DFT results

compound & symmetry & case & experimental value & functional & remark & result \\
\hline
Hf3Au2CuAl3(10-10) slab & #189 & film 11.6 angstroms in thickness & - & HISS & - & work function φ 4.1 eV \\
Sr3Mg2(110) slab & #123 & film 11.8 angstroms in thickness & - & AM05 & - & computed bandgap energy 0.0 eV \\
Ag3Zn4Al2 & C2/m & neutral Zn vacancy (next to 6 Ag, 2 Al and 4 Zn), 36-atom cell & - & PBEsol & - & density of states within about 0.4 eV of the Fermi energy 0.308 states/eV per atom \\
NaInTiF6 & P312 & - & - & HSE06 & - & computed largest energy gap near the Fermi level 4.147 eV; computed highest occupied to lowest unoccupied eigenvalue gap 4.147 eV \\
Y2MnIr4Si3 & #115 & neutral vacancy on the Y sublattice, 30-atom cell, μi = μi(pure element) & - & HSE06 & not the ground state; doubtful: it includes the strain energy of another functional's geometry & energy of formation 4.5 eV \\
La3CoAl3Sn2 & #157 & neutral Sn-on-Al antisite defect, periodic cell with 27 atoms & - & r2SCAN & - & density of states within about 0.4 eV of the Fermi energy 0.450 states/eV per atom; electron spin polarization in an energy window around EF 12.49 %; net spin magnetisation per cell 2.576 μB; highest spin moment of any atom 1.183 μB \\
Cd2Zn3S2Se3 & Imm2 & In substituting for Zn (next to 2 S and 2 Se), 1 in 9 & - & PET-OMat-S (machine-learned potential) & - & substitution energy 0.9 eV \\
ordered Sr0.25Ca0.75Au & #123 & neutral H interstitial, 32-atom cell, μi = μi(pure element) & - & MS-B86bl & doubtful: it includes the strain energy of another functional's geometry & energy of formation 0.0 eV \\
FeCoPt2(010) slab & #8 & film 5.4 angstroms in thickness & - & HSE06 & - & computed bandgap energy 0.0 eV \\
RbHgTlCl6(11-20) slab & #149 & film 13.6 angstroms in thickness & - & HSE06 & doubtful: it includes the strain energy of another functional's geometry & surface formation energy 0.0 J/m2 \\
Yb3Si5 & #157 & Ga incorporated on the Si sublattice (3-fold site), 1 in every 15 substituted & - & r2SCAN & doubtful & substitution energy 0.3 eV \\
HfTa5Mo6 & Immm & - & - & PBEsol & - & density of states within about 0.4 eV of the Fermi energy 0.887 states/eV per atom \\
CoC4N2H8O4 & #12 & - & - & r²SCAN+rVV10 & - & highest spin moment of any atom 2.655 μB \\
Mn2NiAl3 & #123 & - & - & PBEsol & - & stiffness matrix element C13 125.7 GPa; stiffness matrix element C33 158.4 GPa; stiffness matrix element C44 137.6 GPa; highest spin moment of any atom 2.163 μB; polycrystalline Poisson's ratio ν (Hill average) 0.260; vL (polycrystal) 6.880 km/s \\
LaGa2Al4(100) slab & #65 & film 4.2 angstroms in thickness & - & PBEsol & - & surface formation energy 1.0 J/m2 \\
MnCrPt6 & #123 & - & - & HSE06 & - & total magnetic moment per atom 1.1 μ_B/atom \\
CaLaPt4Sn2 & #187 & Cd incorporated on the Sn sublattice, 1 in every 8 substituted & - & HSE06 & - & density of states within about 0.4 eV of the Fermi energy 0.403 states/eV per atom \\
LaSc2Al3(110) slab & #123 & film 9.8 angstroms in thickness & - & HSE06 & - & density of states within about 0.2 eV of the Fermi energy 0.317 states/eV per atom \\
AgBi2Se3Cl(010) slab & #11 & film 10.2 angstroms in thickness & - & MS1 & doubtful: it includes the strain energy of another functional's geometry & surface formation energy 0.3 J/m2 \\
TaSe2 & - & sheet & - & LDA & - & work function φ 5.7 eV \\
MnCl4 & #13 & - & - & rVV10 & - & highest spin moment of any atom 2.605 μB \\
La4N2O3 & #12 & - & - & r²SCAN+rVV10 & - & volume 19 Å3/atom \\
ordered In0.5Ga0.5Se & #44 & 2D sheet, 2-layer-thick film & - & r²SCAN-L & - & computed bandgap energy 1.5 eV \\
FePb2C6N6 & #147 & - & - & r2SCAN & - & computed direct band gap 3.759 eV \\
ordered InTa0.5Nb0.5O4 & #5 & - & - & r2SCAN & - & electron band mass 2.25 m_0 \\
TaWV2Se8 & #44 & Sb incorporated on the vanadium sublattice, 1 in every 4 substituted & - & LDA & - & density of states within about 0.4 eV of the Fermi energy 0.627 states/eV per atom; net spin magnetisation per cell 0.003 μB; highest spin moment of any atom 0.002 μB \\
Sc4RhPd2Ga(10-10) slab & #166 & film 5.3 angstroms in thickness & - & r2SCAN & - & work function φ 3.4 eV \\
EuPdGe3(100) slab & #107 & film 8.9 angstroms in thickness & - & PBEsol & - & surface formation energy 0.9 J/m2 \\
Zr2Sn & I4/mmm & (101) surface, 13.8 Å film & - & GAM & - & work function φ 3.1 eV \\
Ti2Cu3Al & P63/mmc & Sn substituting for Al, 1 in 6 & - & AM05 & - & density of states within about 0.4 eV of the Fermi energy 0.932 states/eV per atom; electron spin polarization in an energy window around EF 15.47 %; net spin magnetisation per cell 16.13 μB; highest spin moment of any atom 0.977 μB \\
α-Si3N4 & #159 & Cd incorporated on the Si sublattice (site 2 of 2), 1 in every 12 substituted & undoped Si3N4 (P31c): optical gap = 5.6 eV (powder, diffuse reflectance edge) & HSE06 & doubtful: the moment doesn't fit the electron count, so bands are partly filled on this k-mesh & computed largest energy gap near the Fermi level 4.671 eV; computed highest occupied to lowest unoccupied eigenvalue gap 0.000 eV; net spin magnetisation per cell 1 μB; highest spin moment of any atom 0.250 μB \\
Pb3SSeTe(100) slab & #12 & film 19.5 angstroms in thickness & - & r²SCAN+rVV10 & doubtful: it includes the strain energy of another functional's geometry & surface formation energy 0.5 J/m2 \\